- Al3Ag (P4/mmm), -3% biaxial strain parallel to (001): LDA calculated Eg 0.00 eV
- TaTiBa2O6 (P4/mmm), +2.4% uniaxial strain parallel to [001]: revPBE calculated Eg 0.00 eV
- silica (Cc): r2SCAN calculated Eg 6.17 eV; vs lab value: SiO2 (amorphous, fused silica): band gap = 8.9 eV
- AlBNAs (P-6m2): HSE06@PBE calculated Eg 1.03 eV
- silver bromide (Fm-3m), at the lattice parameters of AgCl: PBEsol calculated Eg 0.54 eV; vs lab value: unstrained AgBr (NaCl structure, Fm-3m): band gap = 2.6 eV (298 K)
- AsSbSTe2, atomically thin sheet: PBE calculated Eg 0.80 eV
- ordered Cd0.5Zn0.5S (P-4m2), at the lattice parameters of CdZnSe2: HSE06@PBE calculated Eg 2.02 eV
- Al2LuLaO6 (R32), +2.4% biaxial strain parallel to (0001): HSE06@PBE calculated Eg 6.83 eV
- Na2PbO2 (C2/c), on the lattice of Ag2PbO2: SCAN calculated Eg 2.02 eV
- SiTi (Fm-3m): PBEsol calculated Eg 0.00 eV; vs lab value: SiTi (Pnma): band gap = 0 eV (metallic, no gap)
- ZnHg2Se3 (I-4m2): PBE0 calculated Eg 0.83 eV
- GaIn3Se3S (P3m1), +1.5% biaxial strain parallel to (0001): PBE+D3(BJ) calculated Eg 0.19 eV
- cubic barium stannate: PBE0@PBE calculated Eg 2.68 eV; vs lab value: band gap = 3.17 eV (cubic perovskite, single crystal, 5 K, optical absorption)
- indium antimonide, -1% uniaxial strain parallel to [111]: HSE06 (remark: doubtful: the gap is so narrow that the bands may be crossed or inverted) calculated Eg 0.06 eV; vs lab value: unstrained InSb (cubic, F-43m): band gap = 0.18 eV (300 K)
- barium titanate (Amm2), -2.4% biaxial strain in (001), no Poisson relaxation: PBE0 (remark: doubtful: the step to a band edge, which was taken from another method's bands, may not hold here) calculated Eg 4.15 eV; vs lab value: unstrained BaTiO3 (P4mm): band gap = 3.4 eV
- TiGeN2O (Cm), under +1.5% shear between [001] and [010]: revPBE calculated Eg 2.11 eV